Ba2Nb6O15(TeO3)2 (C2/m): calculated and measured properties

Volume. Calculations give 14.77 Å³/atom with DFT-r2SCAN. In the lab it is 14.57 Å³/atom (diffraction).